First-principles data

At the PET-OMat-S (machine-learned potential) level, CeRuAsO (space group P4/nmm, No. 129) shows a volume of 17.0 Å³ per atom.
At the SevenNet-0 (machine-learned potential) level, La<sub>4</sub>Cu<sub>2</sub>O (space group I4/mmm, No. 139) (remark: doubtful: it relaxed to a cell whose proportions differ from the given one's by over 8%) shows a volume of 25.8 Å³ per atom.
At the DFT-PBEsol level, Na<sub>2</sub>CuF<sub>4</sub> (space group P2<sub>1</sub>/c, No. 14) shows a volume of 12.3 Å³ per atom. When Na2CuF4 (P21/c) is measured, the volume is 12.26 Å³/atom (diffraction).
At the DFT-PBEsol level, AuAg<sub>2</sub>In (space group I4/mmm, No. 139) shows a volume of 17.8 Å³ per atom.
According to DFT-PBEsol, Co<sub>4</sub>Ni<sub>4</sub>Cu<sub>5</sub>Ru (space group Pm, No. 6) has a volume of 11.0 Å³ per atom.
At the DFT-r2SCAN level, Mg8N4H3F (space group R-3m) shows a volume of 11.0 Å³ per atom.
According to DFT-r2SCAN, ordered Mg<sub>0.25</sub>Zn<sub>0.75</sub>O (space group C2/m, No. 12) has a volume of 12.4 Å³ per atom.
At the SevenNet-0 (machine-learned potential) level, ordered CdSe<sub>0.5</sub>Te<sub>0.5</sub> (space group Pmn2<sub>1</sub>, No. 31) shows a volume of 33.0 Å³ per atom.
According to DFT-r2SCAN, Rb<sub>2</sub>SrZn<sub>2</sub>SeS<sub>3</sub> (space group Cm, No. 8) has a volume of 27.3 Å³ per atom.
At the DFT-PBEsol level, HoRu2Si2 (space group I4/mmm) shows a volume of 16.3 Å³ per atom. When HoRu2Si2 (I4/mmm) is measured, the volume is 16.37 Å³/atom (diffraction).
At the DFT-r2SCAN level, CuPt-ordered GaP<sub>0.5</sub>As<sub>0.5</sub> shows a volume of 21.5 Å³ per atom.
At the DFT-PBEsol level, Ni2Pt2AlSi7 (space group Fmm2) shows a volume of 14.5 Å³ per atom.
According to DFT-HSE06, ordered Pt<sub>3</sub>Si<sub>0.5</sub>Ge<sub>0.5</sub> (space group I-42m, No. 121) has a volume of 14.9 Å³ per atom.
According to DFT-PBEsol, Sc4RuAg3 (space group P4/mmm) has a volume of 18.4 Å³ per atom.
According to DFT-r2SCAN, Ir (iridium) (space group R-3m, No. 166) has a volume of 14.2 Å³ per atom. In the lab, Ir (Fm-3m) shows a volume of 14.15 Å³/atom (diffraction).
According to DFT-r2SCAN, TaNbGe (space group Pnma, No. 62) has a volume of 17.0 Å³ per atom.
At the HSE06+D3(BJ) level, Te<sub>2</sub>P<sub>2</sub>S (space group C2/m, No. 12) shows a volume of 21.4 Å³ per atom.
At the MACE-MPA-0 (machine-learned potential) level, TiMn<sub>4</sub>Te<sub>4</sub> (space group I4/m, No. 87) shows a volume of 21.4 Å³ per atom.
According to DFT-PBEsol, LaRhGa (space group P4/nmm, No. 129) has a volume of 21.7 Å³ per atom.
At the DFT-HSE06 level, SnBr<sub>2</sub> (stannous bromide) (space group P6<sub>3</sub>/m, No. 176) shows a volume of 36.2 Å³ per atom.
According to DFT-r2SCAN, MgCd<sub>3</sub>Ti<sub>4</sub>N<sub>8</sub> (space group P1, No. 1) has a volume of 13.6 Å³ per atom.
According to MACE-MPA-0 (machine-learned potential), CsK<sub>3</sub>Ta<sub>3</sub>BiO<sub>12</sub> (space group R-3m, No. 166) has a volume of 14.0 Å³ per atom.
At the DFT-HSE06 level, La<sub>3</sub>LuO<sub>6</sub> (space group Cm, No. 8) shows a volume of 15.5 Å³ per atom.
According to DFT-PBEsol, PrRh₃B₂ (space group P6/mmm) has a volume of 13.0 Å³ per atom. As measured, it has a volume of 13.37 Å³/atom (diffraction).